- Ti2NiPd intermetallic (space group Cmmm, orthorhombic): DFT-PBEsol mean atomic volume 14 Å3/atom
- Ti2Ni2Al intermetallic (space group P4/mbm, tetragonal): PET-OMat-S (machine-learned potential) mean atomic volume 14 Å3/atom
- Rh4Ni3Sn (space group I4/mmm): DFT-r2SCAN (remark: doubtful) mean atomic volume 13 Å3/atom
- V3W5 intermetallic (space group Im-3m, cubic): DFT-PBEsol mean atomic volume 15 Å3/atom
- Ta3V3Pt2 (space group R32): MACE-MPA-0 (machine-learned potential) mean atomic volume 16 Å3/atom
- Cs2TiF6 (cesium hexafluorotitanate(IV)) (space group Fm-3m, cubic): PET-MAD-S 1.6 (machine-learned potential) mean atomic volume 20 Å3/atom; vs measured: Cs2TiF6 (P-3m1): volume = 18.59 Å³/atom (295 K, diffraction)
- Ca2 N1 Sb1 Zn1 (space group P4/mmm, tetragonal): PET-OMAD-S (machine-learned potential) mean atomic volume 19 Å3/atom
- strontium calcium magnesium chloride (Sr2CaMgCl8) (space group Immm, orthorhombic): DFT-PBEsol mean atomic volume 28 Å3/atom
- ZnInNO (space group Pmc21): DFT-PBEsol mean atomic volume 14 Å3/atom
- TiIrRh intermetallic (space group P2/c, monoclinic): DFT-r2SCAN mean atomic volume 14 Å3/atom
- TaTi2Ni3Al18 (space group C2): EAM (force field) mean atomic volume 16 Å3/atom
- wolframite-type magnesium molybdate (space group P2/c, monoclinic): PET-OMAD-S (machine-learned potential) mean atomic volume 11 Å3/atom; vs measured: MgMoO4 (C2/m): volume = 13.23 Å³/atom (293 K, diffraction)
- yttrium copper selenide (Y2Cu2Se) (space group P-6m2, hexagonal): PET-OMAD-S (machine-learned potential) mean atomic volume 21 Å3/atom
- YPtAg intermetallic (space group P21/m, monoclinic): DFT-PBEsol mean atomic volume 20 Å3/atom
- As1 F1 Mg1 O4 Pb1 (space group C2/c, monoclinic): DFT-HSE06 mean atomic volume 13 Å3/atom
- Ti6VRh5 intermetallic (space group Cmmm, orthorhombic): DFT-r2SCAN mean atomic volume 15 Å3/atom